Within PBEsol, Sr2ZnS3 (space group Pnma) is found to have a volume of 22.8 Å³/atom.
Na6ZnSn2 (space group C2/m) was studied in r2SCAN, where its volume equals 27.9 Å³/atom. Experimentally, Na6ZnSn2 (C2/m) has a volume of 28.26 Å³/atom (293 K, diffraction).
Within r2SCAN, Pd3P (space group No. 82) is found to have a volume of 14.3 Å³/atom. In the lab, Pd3P (Pnma) shows a volume of 14.35 Å³/atom (diffraction).
Within r2SCAN+U, NbVO4 (space group No. 14) is found to have a volume of 10.8 Å³/atom.
Within r2SCAN, AcCu2Al5 (space group No. 71) is found to have a volume of 18.2 Å³/atom.
ordered TiGe0.5Si1.5 (space group No. 59) was studied in r2SCAN, where its volume equals 14.7 Å³/atom.
Within HSE06, Sr3Ge2O7 (space group No. 139) is found to have a volume of 12.1 Å³/atom.
AlTi2O5 (space group Cmcm) was studied in r2SCAN, where its volume equals 10.8 Å³/atom.
Cs2CdSnTe4 (space group I-42m) was studied in r2SCAN, where its volume equals 40.6 Å³/atom.
CaBi (space group No. 194) was studied in r2SCAN+rVV10, where its volume equals 34.2 Å³/atom.
Within r2SCAN+U, Mg4V2O9 (space group No. 165) is found to have a volume of 9.9 Å³/atom.
Within r2SCAN, titanium diantimonide (space group No. 140) is found to have a volume of 21.7 Å³/atom. When it is measured, the volume is 21.42 Å³/atom (293 K, diffraction).
Within r2SCAN+rVV10, ZnBeGe2N4 (space group No. 82) is found to have a volume of 10.2 Å³/atom.
strontium chloride hydroxide (space group No. 186) was studied in HSE06+D3, where its volume equals 17.9 Å³/atom.
LaTeCl (space group No. 62) was studied in optB86b-vdW, where its volume equals 28.0 Å³/atom.
Ba5Sb2O2 (space group Ima2) was studied in r2SCAN+rVV10, where its volume equals 34.6 Å³/atom.
Within r2SCAN, BaSn3O4 (space group No. 160) is found to have a volume of 20.6 Å³/atom.
Within r2SCANh, SrSnGeO5 (space group No. 15) is found to have a volume of 13.4 Å³/atom.
Within r2SCAN, La4CO3 (space group No. 65) is found to have a volume of 18.1 Å³/atom.
Within r2SCAN, Ba11Cd8Bi14 (space group No. 12) is found to have a volume of 36.9 Å³/atom.
Within r2SCAN+U, NaMnVO4 (space group No. 62) is found to have a volume of 12.4 Å³/atom. In the lab, NaMnVO4 (Pnma) shows a volume of 12.49 Å³/atom (293 K, diffraction).
Within HSE06, silver metagermanate (space group No. 19) is found to have a volume of 14.7 Å³/atom.
VBO4 (space group No. 4) (nonmagnetic calculation) was studied in r2SCAN, where its volume equals 14.0 Å³/atom.
orthorhombic bismuth metasilicate (space group No. 36) was studied in PBE0, where its volume equals 14.1 Å³/atom.